According to PET-OMat-S (machine-learned potential), FeNi<sub>5</sub> [P-3m1] has an average volume per atom of 10.9 A^3/atom. At the DFT-PBE level, BaGaSnH [P3m1] (using the SrGaSnH cell parameters) shows an average nearest-neighbor distance of 2.192 Å and a ⟨d⟩ from the Ba site to its 3 NNs of 2.626 Å. At the DFT-PBEsol level, TiTaNbN3 [P3m1] (at 20 GPa) shows an a-axis lattice constant of 2.981 Å, a length of lattice vector c of 7.457 Å, a theoretical density of 10.53 g cm⁻³, an average nearest-neighbor distance of 2.105 Å, a shortest bond length from Ta to its first coordination sphere of 2.136 Å and a largest Ta–ligand distance in the first coordination shell of 2.140 Å. According to DFT (LDA), silicon dioxide [Fddd] (uniaxially strained by +3.6% along [001]) has an orientationally averaged effective hole mass (harmonic average) of 1.842 m_e, an elastic strain energy of 4.873 meV/atom and a stress along the uniaxial loading direction (positive for tension) of 3.442 GPa. According to DFT (r2SCAN), Y<sub>2</sub>VPO<sub>8</sub> [I-4m2] (-1% equibiaxial strain in (001)) has an a-axis lattice constant of 6.956 Å, a length of lattice vector c of 6.195 Å, a theoretical density of 4.296 g cm⁻³, an average nearest-neighbor distance of 1.733 Å, a shortest bond length from P to its first coordination sphere of 1.543 Å and a largest P–ligand distance in the first coordination shell of 1.543 Å. According to DFT-PBE, CoNi<sub>3</sub>Cu<sub>8</sub> [Pm-3m] (-3.6% biaxial strain in (110), no Poisson relaxation) has an average nearest-neighbor distance of 2.317 Å, a shortest bond length from Co to its first coordination sphere of 2.322 Å and a largest Co–ligand distance in the first coordination shell of 2.340 Å. According to SevenNet-l3i5+D3(BJ) (machine-learned potential), Cs<sub>3</sub>ZnCl<sub>5</sub> [I4/mcm] has a formation energy per atom of -1.91 eV per atom. At the DFT (r2SCAN) level, LiMg<sub>2</sub>Mn<sub>3</sub>O<sub>8</sub> [R3m] (under 15 GPa pressure) shows a magnetic moment of 0.57 μ_B/atom. According to SCAN, CrNb<sub>3</sub>S<sub>6</sub> [P6<sub>3</sub>22] (in the ferromagnetic phase) has a N(E) within ~0.4 eV of E<sub>F</sub> of 0.125 states/eV per atom, a DOS spin polarization near E<sub>F</sub> of 68.72 % and a maximum site-projected spin moment of 2.840 μB. At the PET-OMat-S (machine-learned potential) level, MoTi<sub>3</sub>NbN<sub>5</sub> [I4mm] shows a formation energy per atom of -1.28 eV per atom. At the RPBE level, ordered W<sub>0.5</sub>Mo<sub>0.5</sub>Co<sub>3</sub> [P4/mmm] shows a N(E) within ~0.2 eV of E<sub>F</sub> of 0.660 states/eV per atom, a DOS spin polarization near E<sub>F</sub> of -19.68 % and a maximum site-projected spin moment of 0.369 μB. At the MACE-MPA-0 (machine-learned potential) level, Li3Hg [Pm-3m] shows a Voigt–Reuss–Hill shear modulus of 13.33 GPa, a VRH Young's modulus of 34.41 GPa, an elastic stiffness c11 of 35.34 GPa, an elastic stiffness c12 of 23.35 GPa, an elastic stiffness c44 of 22.58 GPa and a Voigt-Reuss-Hill Poisson ratio ν<sub>VRH</sub> of 0.290. At the DFT-PBE level, Na<sub>2</sub>TaNbO<sub>6</sub> [R3] shows a Voigt–Reuss–Hill shear modulus of 57.86 GPa, a VRH Young's modulus of 148.3 GPa, an elastic stiffness c11 of 211.6 GPa, an elastic stiffness c12 of 68.48 GPa and an elastic stiffness c13 of 65.71 GPa. At the SevenNet-0+D3(BJ) (machine-learned potential) level, W4S5Te3 [Pm] (at 4 GPa) shows an average volume per atom of 18.7 A^3/atom. At the PET-OMAD-S (machine-learned potential) level, ordered ZnSe<sub>0.2</sub>Te<sub>0.8</sub> [C2/m] shows a formation energy per atom of -0.22 eV per atom. According to DFT-PBE, ordered Si<sub>0.5</sub>Ge<sub>0.5</sub> [P3m1] (under 4 GPa pressure) (remark: without LO-TO splitting) has a highest-frequency Γ mode without LO–TO splitting of 491 cm⁻¹. In experiments on Si0.5Ge0.5 (diamond-type random alloy, Fd-3m), the highest zone-centre phonon is 490 cm⁻¹ (film, 300 K, Raman scattering). According to rev-vdW-DF2, CdSnS<sub>2</sub> [R3m] has an a-axis lattice constant of 4.072 Å, a length of lattice vector c of 23.26 Å, a theoretical density of 4.404 g cm⁻³ and an average nearest-neighbor distance of 2.555 Å. According to GFN1-xTB (tight binding), rhombohedral graphite (carbon) (+1.5% equibiaxial strain in (0001)) has an elastic strain energy of 17.26 meV/atom and an average in-plane stress (tensile positive) of 20.81 GPa. At the PET-OMAD-S (machine-learned potential) level, ZrSi<sub>5</sub>N<sub>8</sub> [I-4] shows a lowest q = 0 optical phonon frequency ν<sub>opt</sub> (minus sign if imaginary) of 79.92 cm⁻¹. According to bond-order (force field), zinc-blende gallium(III) arsenide [F-43m] (-1.5% equibiaxial strain in (001)) (remark: without LO-TO splitting) has a highest-frequency Γ mode without LO–TO splitting of 312 cm⁻¹. When unstrained GaAs (F-43m) is measured, the highest zone-centre phonon is 269 cm⁻¹ (far-infrared ellipsometry). At the PET-MAD-S 1.6 (machine-learned potential) level, Li<sub>2</sub>SrGeS<sub>4</sub> [I-42m] (-1.6% equibiaxial strain in (001)) shows an average volume per atom of 20.8 A^3/atom. In the lab, unstrained Li2SrGeS4 (I-42m) shows a volume of 20.73 Å³/atom (293 K, diffraction). At the DFT-PBE level, VNbS4 [Cmmm] (+3% biaxial strain in the (001) plane) shows an average volume per atom of 20.1 A^3/atom. At the Stillinger-Weber (force field) level, Cd2SeTe [R3m] shows an average volume per atom of 30.7 A^3/atom. According to DFT-PBEsol, ordered Mo<sub>0.875</sub>W<sub>0.125</sub> [Im-3m] (uniaxially strained by -1% along [001]) has a theoretical density of 11.59 g cm⁻³, an average nearest-neighbor distance of 2.710 Å, a shortest bond length from Mo to its first coordination sphere of 2.710 Å, a largest Mo–ligand distance in the first coordination shell of 2.710 Å and a strain averaged over the two transverse directions of 0.258 %.